First-principles data

When tetragonal HfTi4N4 (I4/m, no. 87) is calculated with HSE06 hybrid DFT, the density of states within about 0.2 eV of the Fermi level is 0.379 states/eV per atom. When 2H-GaP is calculated with RS-DDH, the theoretical widest gap near the Fermi level is 2.019 eV and the theoretical gap between filled and empty levels is 2.019 eV. Experiment gives GaP (wurtzite, P63mc) a band gap of 2.13 eV (nanostructure, 4 K). We ran r2SCAN+SOC on a (10-10)-oriented hexagonal TiNbGe surface (P-62m, no. 189) (5.9 Å thick film) and found that its work function is 4.0 eV. When Ca(Mo) in 2H-MoTe2 (P63/mmc, no. 194) (1/8 substitution) is calculated with MS1 (remark: doubtful: it includes the strain energy of another functional's geometry), the substitution energy is 1.4 eV. We ran GGA-PBEsol on Gd(Pb) in B1 PbTe (1/16 substitution) and found that its lattice constant a is 6.439 Å, its mean distance from the doped site to its 6 nearest neighbours is 3.139 Å and its change in volume per atom is -0.258 %. When orthorhombic NaBi3O4Br2 (Amm2, no. 38) is calculated with HISS+SOC, the theoretical widest gap near the Fermi level is 3.228 eV and the theoretical gap between filled and empty levels is 3.228 eV. When Ti substituting for Ca (next to 12 Au and 2 Ca) in Ca2Au3Bi (P6/mmm) (1 in 12) is calculated with r2SCAN+D3(BJ) (remark: doubtful), the density of states within about 0.4 eV of the Fermi level is 0.326 states/eV per atom and the net spin moment of the cell is 1.161 μB. When neutral V(S) (next to 3 Cd and 1 Mg) in monoclinic Mg2Cd3HgS6 (Cm, no. 8) (calculated in a cell of 36 atoms) is calculated with DD-r2SCANH, the theoretical widest gap near the Fermi level is 3.080 eV and the theoretical gap between filled and empty levels is 3.080 eV. When tetragonal Cd2Hg2ZnTe5 (I-4m2, no. 119) is calculated with HSE06 hybrid DFT, the formation energy is -0.5 eV per atom. When a (010)-oriented monoclinic InAl4PAs4 surface (Cm, no. 8) (8.1 Å thick film) is calculated with optB86b-vdW (remark: doubtful: it includes the strain energy of another functional's geometry), the surface energy is 0.9 J/m². When P(Sb) (site 1 of 5) in trigonal InGa5AsSb5 (P3m1, no. 156) (1/20 substitution) is calculated with BEEF-vdW (remark: doubtful: it includes the strain energy of another functional's geometry), the substitution energy is -0.1 eV. When neutral He(i) in tetragonal Ta4NiAl (P4/mcc, no. 124) (24-atom supercell, elemental reference states) is calculated with r2SCAN meta-GGA, the formation energy is 3.6 eV. We ran vdW-DF3-opt1 on a neutral H interstitial in Mn6N (C2/m) (28-atom cell) and found that its density of states within about 0.4 eV of the Fermi level is 1.124 states/eV per atom. When a neutral V vacancy (site 1 of 2) in CaHfV2O8 (I-4m2) (36-atom cell) is calculated with optB88-vdW, the net spin moment of the cell is 3 μB and the largest spin moment on one atom is 0.901 μB. When a (10-10)-oriented hexagonal Ti3Co2Ga3 surface (P-62m, no. 189) (17.1 Å thick film) is calculated with r2SCAN meta-GGA, the mean distance to the nearest neighbour is 2.483 Å, the distance between the film's outermost nuclei is 15.95 Å and the shortest distance between two atoms is 2.334 Å. When Pb substituting for Ag (next to 5 Ag and 7 Au) in Au7Ag5 (C2/m) (1 in 15) is calculated with GGA-PBEsol, the density of states within about 0.4 eV of the Fermi level is 0.275 states/eV per atom.